compound & space group & system & experimental value & method & remark & result \\
\hline
PuSn3 & Pm-3m & (110) surface, ending in half a plane of Sn over PuSn & - & r²SCAN & - & mean tensile surface stress (τ$_{11}$ + τ$_{22}$)/2 0.6 N/m \\
orthorhombic F$_{2}$NiO$_{4}$ & #29 & (010)-oriented surface, top layer half a layer of O, then O, F, Ni, O, OF, OF, O, Ni, F, O, 2 O and O, from the bulk band edges & - & HSE & - & ionization potential 8.16 eV \\
orthorhombic Sn$_{2}$Ta & #70 & (011)-oriented surface, top layer Sn, then Ta & - & r²SCAN & - & mean tensile surface stress (τ$_{11}$ + τ$_{22}$)/2 1.4 N/m \\
HfZr4C5 & I4/mmm & (001) surface, ending in ZrC over ZrC and HfC & - & r²SCAN & - & Zr surface-atom displacement along the outward normal, referenced to the slab center -0.09 Å; C surface-atom displacement along the outward normal, referenced to the slab center -0.03 Å \\
Cr2Al & I4/mmm & (101) surface, ending in Cr over Al & - & r²SCAN & - & Cr surface-atom displacement along the outward normal, referenced to the slab center 0.16 Å \\
beta-Ga2O3 & C2/m & Al on Ga's site next to interstitial Ga & - & HSE & - & metastable (3+/2+) thermodynamic transition level above the valence band edge 3.77 eV; metastable (3+/2+) thermodynamic transition level below the conduction band edge 0.42 eV; metastable (2+/+) thermodynamic transition level above the valence band edge 3.49 eV; metastable (2+/+) thermodynamic transition level below the conduction band edge 0.69 eV \\
Ca4AsPO & I4mm & interstitial H, in the growth that favours it most & - & r2SCAN with HSE06 band edges & - & formation energy with the Fermi level at midgap 1.24 eV \\
rhombohedral BaF$_{6}$Ge & #166 & (10$\bar{1}$0)-oriented surface, top layer F (out of 3 F), then 2 F (out of 3 F) and BaGe & - & r²SCAN & - & E$_{SS}$ − E$_{V}$ (filled surface states) 0.44 eV; mean tensile surface stress (τ$_{11}$ + τ$_{22}$)/2 0.7 N/m \\
α-CaAlF5 & C2/c & La on Ca's site, in the growth that favours it most & - & r2SCAN with HSE06 band edges & further charges may be stable & energy of formation for net charge +1 with the electron chemical potential at the VBM -5.74 eV; energy of formation for net charge 0 with the electron chemical potential at the VBM 3.03 eV; energy of formation for net charge -1 with the electron chemical potential at the VBM 11.32 eV \\
triclinic Ag$_{2}$BaS$_{3}$SeSn & #1 & Al replacing Sn ($\mathrm{Al_{Sn}}$) & - & r2SCAN+rVV10 with HSE06 band edges & - & (0/-) thermodynamic transition level above the valence band edge 0.04 eV; (0/-) thermodynamic transition level below the conduction band edge 1.17 eV \\
monoclinic Be$_{2}$Se$_{3}$Zn & #9 & Gd replacing Zn ($\mathrm{Gd_{Zn}}$), at the allowed chemical potentials that minimize its formation energy & - & r2SCAN with HSE06 band edges & - & formation energy with the Fermi level at midgap 2.25 eV \\
Pb3ZrTi2O9 & Pmm2 & N on O's site, site 1c at 0.5 0 0.65 & - & r2SCAN with HSE06 band edges & - & (3+/2+) thermodynamic transition level above the valence band edge 0.27 eV; (3+/2+) thermodynamic transition level below the conduction band edge 3.12 eV \\
orthorhombic La$_{3}$Pd$_{4}$Zn$_{4}$ & #71 & neutral Zn vacancy ($\mathrm{V_{Zn}}$), in the zinc-rich limit & - & r²SCAN & - & E$_{f}$ (unrelaxed) 1.35 eV; variation of the total magnetic moment 0.0 μ_B \\
monoclinic AgCuIn$_{2}$Se$_{2}$Te$_{2}$ & #5 & (11$\bar{1}$)-oriented surface, top layer Ag, then Te, from the bulk band edges & - & r2SCAN+rVV10 & - & EA 4.81 eV \\
wurtzite InN & - & Sn replacing In ($\mathrm{Sn_{In}}$), host decomposition products as atomic reservoirs & - & r2SCAN with HSE06 band edges & further charges may be stable; Its formation energy is below zero at every Fermi level, so either the crystal takes up this defect in bulk, or a competing phase that would limit it isn't listed & energy of formation for net charge +1 with the electron chemical potential at the VBM -1.41 eV; energy of formation for net charge 0 with the electron chemical potential at the VBM -0.74 eV \\
chalcopyrite CuInS$_{2}$ & #122 & N replacing S ($\mathrm{N_{S}}$) & - & r2SCAN with HSE06 band edges & further charges may be stable & unpaired electron count at charge 0 1; unpaired electron count at charge -1 0.00 \\
scheelite-type CrO$_{4}$Sr & - & As replacing Cr ($\mathrm{As_{Cr}}$), at the allowed chemical potentials that minimize its formation energy & - & r2SCAN with HSE06 band edges & - & formation energy with the Fermi level at midgap 1.16 eV \\
tetragonal CaGe$_{2}$Ni$_{2}$ & #139 & (101)-oriented surface, top layer Ni, then Ge & - & r²SCAN & - & electron work function 4.87 eV \\
rhombohedral BiSiTe$_{3}$ & #148 & Se replacing Te ($\mathrm{Se_{Te}}$), at the allowed chemical potentials that minimize its formation energy & - & r2SCAN+rVV10 with HSE06 band edges & - & formation energy with the Fermi level at midgap 0.08 eV \\
triclinic K$_{5}$Mo$_{4}$Na$_{3}$O$_{16}$ & #1 & - & - & r²SCAN & - & average volume per atom 16.5 Å³/atom \\
hexagonal BBaF$_{2}$GaO$_{3}$ & #176 & interstitial H ($\mathrm{H_{i}}$), at the allowed chemical potentials that minimize its formation energy & - & r2SCAN with HSE06 band edges & - & energy of formation for net charge +1 with the electron chemical potential at the VBM -2.24 eV; energy of formation for net charge -1 with the electron chemical potential at the VBM 7.33 eV \\
M'-type GdO$_{4}$Ta & - & one gadolinium and one tantalum atom with their lattice sites swapped, charge: 0 & - & r²SCAN & - & swap energy ΔE$_{swap}$ for two nearby atoms 2.87 eV \\
rocksalt CrN & #225 & - & volume 8.92 Å³/atom (diffraction) & r²SCAN & - & average volume per atom 8.9 Å³/atom \\
monoclinic Hf$_{3}$N$_{4}$ & #12 & C replacing N ($\mathrm{C_{N}}$), 4i site at (0.38, 0, 0.11) & - & HSE & - & (0/-) thermodynamic transition level above the valence band edge 0.65 eV; (0/-) thermodynamic transition level below the conduction band edge 1.24 eV \\
monoclinic Al$_{2}$As$_{4}$Sr$_{3}$ & #15 & Cr replacing Al ($\mathrm{Cr_{Al}}$) & - & r2SCAN+rVV10 with HSE06 band edges & further charges may be stable & zero-phonon line for electron capture in charge state 0 1.08 eV; lattice reorganization energy λ (e⁻ capture, initial q = 0) 0.27 eV; mean energy of the phonons coupled to electron capture by a center of charge 0 24 meV; lower bound to the Huang-Rhys S factor for electron capture at a centre in charge state 0 11.4; classical energy barrier to non-radiative electron capture by the defect in charge state 0 0.59 eV; emission maximum assuming radiative electron capture by a center of charge 0 0.81 eV \\
Ge0.738Ti0.262O2 & P42/mnm & random alloy & - & HSE & - & calculated band-gap energy (incl. SOC) 3.55 eV \\
RbAgSe4 & P212121 & As on Se's site, site 4a at 0.14 0.36 0.82, in the growth that favours it most & - & r2SCAN+rVV10 with HSE06 band edges & - & energy of formation for net charge +1 with the electron chemical potential at the VBM 0.45 eV; energy of formation for net charge 0 with the electron chemical potential at the VBM 0.90 eV; energy of formation for net charge -1 with the electron chemical potential at the VBM 1.92 eV \\
diamond cubic Si & Fd-3m & B on Si's site next to Sn on Si's site & - & r²SCAN & - & ΔE relative to the closest pair (lowest found, q = -1, d = 3.85 Å) 0.11 eV; ΔE relative to the closest pair (lowest found, q = -1, d = 4.52 Å) 0.17 eV; ΔE relative to the closest pair (lowest found, q = -1, d = 5.45 Å) 0.16 eV \\
quartz (O$_{2}$Si) & #154 & C–Sn complex ($\mathrm{C_{Si}}$–$\mathrm{Sn_{Si}}$) & - & r²SCAN & the host may rearrange around C_Si–Sn_Si(-1) & pair binding energy for $\mathrm{C_{Si}}^{0}$ + $\mathrm{Sn_{Si}}^{-}$ ⇌ ($\mathrm{C_{Si}}$-$\mathrm{Sn_{Si}}$)$^{-}$ (positive if bound) 0.96 eV \\
cubic Sc2O3 & Ia-3 & Mg on Sc's site next to a vacancy of Sc & - & HSE & Mg_Sc–v_Sc(+2) can rearrange into a lower defect; the host may rearrange around Mg_Sc–v_Sc(+2); shallow levels aren't counted & highest stable q 2 e \\
monoclinic C$_{10}$H$_{14}$Cu$_{2}$I$_{2}$N$_{4}$Se$_{2}$ & #14 & Cu vacancy ($\mathrm{V_{Cu}}$), host decomposition products as atomic reservoirs & - & r2SCAN+rVV10 with HSE06 band edges & further charges may be stable & energy of formation for net charge -1 with the electron chemical potential at the VBM 1.01 eV \\
β-Li$_{3}$O$_{4}$Ta & - & N replacing O ($\mathrm{N_{O}}$), crystallographic site 8f, atomic coordinates (0.17, 0.38, 0.86) & - & r2SCAN with HSE06 band edges & - & zero-phonon line for electron capture in charge state 0 4.11 eV; lattice reorganization energy λ (e⁻ capture, initial q = 0) 1.37 eV; mean energy of the phonons coupled to electron capture by a center of charge 0 67 meV; lower bound to the Huang-Rhys S factor for electron capture at a centre in charge state 0 20.4; classical energy barrier to non-radiative electron capture by the defect in charge state 0 1.37 eV; emission maximum assuming radiative electron capture by a center of charge 0 2.74 eV \\